## tetragonal SiS2, (001) plane strained biaxially by +0.8%
r²SCAN results
unit cell dimension a: 5.589 Å
c lattice constant: 8.622 Å
mass density: 2.274 g cm⁻³
average distance from each atom to its closest neighbor: 2.137 Å
shortest bond length from S to its first coordination sphere: 2.137 Å
maximum first-shell bond length around sulfur: 2.137 Å
experiment: unstrained SiS2 (I-42d): a = 5.42, c = 8.718 Å (X-ray diffraction); unstrained SiS2 (Ibam): density 2020 kg/m³ (298 K)

## SrMoO4 [C2/c], on the lattice of HgMoO4
HSE06 results
calculated E_g (direct): 4.525 eV

## monoclinic Hf2ScCu3Al6 [C2/m, monoclinic]
r²SCAN results
volume per atom: 15.9 Å³/atom

## trigonal ordered AlAs0.5Sb0.5 [P3m1, trigonal], (0001) plane strained biaxially by +1%
LDA+SOC results
strain energy per atom: 2.077 meV per atom
⟨σ_∥⟩ (tension positive): 1.335 GPa